Calculated properties

As measured, Cd2ZnSe3 (alloy, P63mc) has a band gap of 1.99 eV (295 K, photoluminescence). HSE06+D3 predicts that Cd₂ZnSe₃ [Imm2] has a theoretical least direct gap of 1.78 eV, a theoretical band gap with spin-orbit coupling of 1.66 eV, a density of 5.67 g/cm³ and an energy above competing phases of 7 meV/atom.
HSE06 predicts that Mg₂AsF [Pmmn] has a theoretical least direct gap of 1.56 eV.